{"formula": "CoFe5Pt6", "sg": "Cmmm", "case": "at 7.5 GPa", "xc": "EAM (force field)", "average volume per atom [Å^3/atom]": 12.4}
{"formula": "AlBa6SbSn", "sg": "P-6", "xc": "PET-OMat-S (machine-learned potential)", "average volume per atom [Å^3/atom]": 44.4}
{"formula": "AsBaFHg", "sg": "P4/nmm", "case": "at 4.5 GPa", "xc": "HSE06 hybrid DFT", "average volume per atom [Å^3/atom]": 21.7}
{"formula": "barium squarate", "sg": "I4_1/amd", "xc": "MACE-MPA-0 (machine-learned potential)", "average volume per atom [Å^3/atom]": 17.5, "expt.": "BaC4O4 (I4/mcm): volume 13.94 Å³/atom (diffraction)"}